| Formula | Symmetry | System | Functional | Calculated direct gap Eg,dir [eV] | experiment |
|---|---|---|---|---|---|
| RbKO2 | No. 15 | +1.5% [001] uniaxial strain | r²SCAN | 2.756 | - |
| HfRuI6 | No. 162 | - | HSE06+D3 | 2.635 | - |
| Föppl-structure lithium peroxide | - | +1.6% biaxial strain parallel to (10-10), zero out-of-plane strain | HSE | 4.117 | unstrained LiO (P63/mmc): optical gap = 3.0 eV (powder, 295 K, UV/Vis diffuse reflectance) |
| InGa5P3As3 | No. 156 | - | HSE | 1.052 | - |
| scheelite-type CaMoO4 | I41/a | +2% uniaxial strain along [001] | r²SCAN | 3.822 | unstrained CaMoO4 (tetragonal scheelite, I41/a): band gap = 3.79 eV (powder, UV-vis diffuse reflectance) |
| Al2AsSb | P-4m2 | - | DD-PBE0 | 1.143 | - |
| La2SrSnO6 | No. 148 | - | HSEsol | 5.743 | - |
| magnesium acetylide | No. 12 | - | evGW0@PBEsol | 5.363 | - |
| GeBi2Te4 | No. 166 | +0.75% [1-100] uniaxial strain | optB86b-vdW | 0.629 | unstrained GeBi2Te4 (trigonal, R-3m): band gap = 0.19 eV |
| Bi6WO12 | No. 148 | [1-100], [11-20] shear strain component = +3% | B1WC | 3.650 | - |
| KLaSe2 | No. 194 | - | DFT-LDA | 2.309 | - |
| 4H-germanium | - | -1.6% [11-20] uniaxial strain | GW (G0W0@HSE06) | 0.810 | - |
| lithium gallate | No. 166 | - | HSE | 4.595 | LiGaO2 (Pna21): band gap = 5.6 eV (powder, optical band gap) |
| Ge5SSe3Te | No. 160 | (0001) plane strained biaxially by +0.5% | HSEsol | 0.640 | - |
| CdGa2SiN4 | No. 121 | at a pressure of 10 GPa | DD-RSH-CAM | 4.079 | - |
| strontium peroxide | No. 63 | (001) plane strained biaxially by +1% | GGA-PBEsol | 2.897 | - |